Simulation summary

We ran r2SCAN+rVV10 on C₉H₄N₃OSTl [P2₁/c] and found that its energy above hull is 364 meV/atom, its cohesive energy is 5.25 eV/atom, its density is 2.84 g/cm³ and its formation energy with spin-orbit coupling is 0.095 eV/atom.
When Sr₂W₃O₁₀ [C2/m] is calculated with r2SCAN+U, the mean Bader basin volume (Sr) is 17.0 Å³, the mean Bader basin volume (W) is 9.3 Å³ and the mean Bader basin volume (O) is 13.2 Å³.
In experiments on BaFe2As2 (I4/mmm), the bulk modulus is 65.7 GPa (tetragonal ThCr2Si2-type, 300 K, high-pressure synchrotron powder XRD). When Ba-122 [I4/mmm] is calculated with r2SCAN, the bulk modulus is 60 GPa.
We ran r2SCAN on CaNi2Si2 [P4/nmm] and found that its states at the Fermi level is 0.49 per eV per atom.
We ran HSE06 on PuCoSb [F-43m] and found that its computed band gap is 0.58 eV.
When Y₂Pd₂O₅ [P4₂/m] is calculated with r2SCAN, the electron density of states mass is 1.6 m_e, the effective density of conduction states at 300 K is 5.2e+19 per cm³, the distance to the next conduction band is 0.98 eV, the hole mass is 3.3 m_e, the hole density of states mass is 4.9 m_e and the effective density of valence states at 300 K is 2.7e+20 per cm³.
We ran r2SCAN on NbNi₈RhAl₂ [P4/mmm] and found that its shear modulus is 103 GPa, its Young's modulus is 266 GPa, its Poisson ratio is 0.29, its density is 8.55 g/cm³, its hydrostatic bulk modulus is 214 GPa and its universal anisotropy index is 0.91.
We ran r2SCAN on Bi₃In₄S₁₀ [P1̄] and found that its nearest neighbours (In–S) is 2.53 Å and its nearest neighbours (Bi–S) is 2.58 Å.
When calcioaravaipaite (Ca₂PbAlF₉) is calculated with r2SCAN+rVV10, the energy of formation is -3.80 eV/atom.
We ran r2SCAN on Eu₂Cu(SO₄)₂(TeO₃)₂ [P1̄] and found that its shear modulus is 30.6 GPa, its Young's modulus is 77.4 GPa, its Poisson ratio is 0.26, its density is 5.23 g/cm³, its hydrostatic bulk modulus is 52.9 GPa and its universal anisotropy index is 1.0.
When Y₃Ni₄ [Immm] is calculated with r2SCAN, the reflectance (450 nm) is 57 %, the reflectance (550 nm) is 59 %, the reflectance (633 nm) is 61 % and the reflectance (650 nm) is 61 %.
We ran r2SCAN on Ta₂Co₂Au [P4/mbm] and found that its nearest neighbours (Ta–Co) is 2.50 Å and its nearest neighbours (Co–Au) is 2.73 Å.